DFT results

Formula  Symmetry  Case  Theory  Volume [Å³ per atom]  observed
CrFeTe₅  P2₁/c, No. 14  -  r2SCAN+rVV10  26.3  -
CaSn(CO3)2  P21  -  DFT (r2SCAN)  12.7  -
RhZn₂BiO₅  Cm, No. 8  -  r2SCAN+rVV10  12.0  -
SnIn₂MgTe₄  I-42m, No. 121  -  r2SCAN+rVV10  31.9  -
RuSF₂  P2₁, No. 4  -  r2SCAN+rVV10  13.9  -
B3 CaSe  -  without spin polarization  r2SCAN+rVV10  34.9  -
B19 NiTi  Pmma, No. 51  -  DFT (r2SCAN)  13.4  NiTi (P21/m): volume 13.69 Å³/atom (diffraction)
V₈CuO₂₀  P2/m, No. 10  -  DFT (r2SCAN)  12.4  -
La2Mg3N4  C2/m  -  DFT (r2SCAN)  15.9  -
Cu₄BaO₅  C2/m, No. 12  -  DFT (r2SCAN)  13.0  -
Ru₂Zn₂O₅  P1, No. 1  -  DFT (r2SCAN)  11.3  -
La2TbScO6  P21/m  no spin  r2SCAN+U  14.4  -
Mo₂SnSe₅  P2₁, No. 4  -  r2SCAN+rVV10  22.7  -
Fe₆C  P-3m1, No. 164  -  DFT (r2SCAN)  11.1  -
FeMoSr  Imma, No. 74  -  DFT (r2SCAN)  20.6  -
Zn₂Y₂O₅  Pnma, No. 62  -  DFT (r2SCAN)  14.0  -